DFT results

[SevenNet-0 (machine-learned potential)] NaRb₂NF₆ in Fm3̄m: incompressibility = 44 GPa
[MACE-MPA-0 (machine-learned potential)] AuRhTa in I4mm: incompressibility = 213 GPa
[MACE-MPA-0 (machine-learned potential)] Ga2Al2B3As7 in R3m: incompressibility = 73 GPa
[HSE06] L10 IrV: incompressibility = 314 GPa
[HSE06+D3] HfSnBr₆ in C2/m: incompressibility = 14 GPa
[PET-OMat-S (machine-learned potential)] Cu₂Fe₃Co₃ in Cmmm: incompressibility = 166 GPa
[MACE-MPA-0 (machine-learned potential)] ZrCrNb2C4 in C2/m: incompressibility = 265 GPa
[PET-OMat-S (machine-learned potential)] PdNiRh₄Hf₂ in Cmmm: incompressibility = 202 GPa
[PBEsol] Ni₂Mn in P2₁/m: incompressibility = 191 GPa
[PBEsol] TlUF6 in R-3: incompressibility = 16 GPa
[SevenNet-0 (machine-learned potential)] ordered Hg₀.₄Zn₀.₆Se₀.₆Te₀.₄ in R3m: incompressibility = 43 GPa
[r2SCAN] Cs₂SiCl₅Br in I4mm: incompressibility = 12 GPa
[PBEsol] TaGe₂ in P6₂22: incompressibility = 166 GPa
[PET-OMat-S (machine-learned potential)] NiPtBa₂O₆ in Fm3̄m: incompressibility = 119 GPa
[MACE-MPA-0 (machine-learned potential)] Ru3Mo3Ni2 in P4mm: incompressibility = 277 GPa
[r2SCAN] Bi₂NiRuTi₂ in I4̄2d: incompressibility = 130 GPa
[r2SCAN] Rb₂SI₄ in I4/mmm: incompressibility = 9 GPa
[PET-OMat-S (machine-learned potential)] ordered InP₀.₂₅Sb₀.₇₅ in I222: incompressibility = 51 GPa
[PET-MAD-S 1.6 (machine-learned potential)] GaSe in Fm3̄m: incompressibility = 64 GPa [experimental value: GaSe (P-6m2): bulk modulus 28.6 GPa (the Reuss average, which is a lower bound, from measured elastic constants)]
[PBEsol] CdGe₂ in R3̄m, on the lattice of MgGe2: incompressibility = 76 GPa
[PET-OMat-S (machine-learned potential)] Co₃Ir₃Ta₂ in Pm: incompressibility = 270 GPa
[PBEsol] Ru₃Hf₅ in P4/mmm: incompressibility = 175 GPa
[PET-OMat-S (machine-learned potential)] AgTi in R3̄m: incompressibility = 103 GPa
[r2SCAN] W₂V₅ in R3̄m: incompressibility = 225 GPa